Calculated properties

1. BiSb3SeTe5, two-dimensional (2D) nanosheet, uniaxial ΔL/L0 = +2% along the in-plane direction orthogonal to a shortest lattice vector: DFT (r2SCAN) calculated smallest direct gap 1.057 eV
2. Zn2Ga2S5 in P63/mmc: hybrid DFT (HSE06) calculated smallest direct gap 2.072 eV
3. PbN3Cl in P2_1/m: r2SCANh calculated smallest direct gap 3.882 eV, median energy of the optical transitions 6.510 eV
4. h-boron nitride, (0001)-plane biaxial strain: -1.5%: HSE06@PBE calculated smallest direct gap 4.973 eV [observed: BN (hexagonal (layered), P63/mmc): smallest direct gap 6.42 eV (film, 300 K, photocurrent excitation spectroscopy)]
5. aluminum nitride, shear strain of +1.12% between the [11-20] and [1-100] directions: HISS calculated smallest direct gap 6.766 eV, hole mass (harmonic mean over directions) 0.694 m_e, energy relative to the unstrained cell 0.573 meV/atom, shear stress 1.589 GPa [observed: unstrained AlN (adamantine, P63mc): band gap 6.2 eV (300 K)]
6. As4SnS8 in F-43m, under 4.5 GPa: DD-r2SCANH calculated smallest direct gap 1.992 eV, median energy of the optical transitions 4.370 eV
7. C16H12N8Se2 in P-1: HSE06+D3 calculated smallest direct gap 2.872 eV
8. SnHgSe2 in I-42d: vdW-DF3-opt2 calculated smallest direct gap 0.869 eV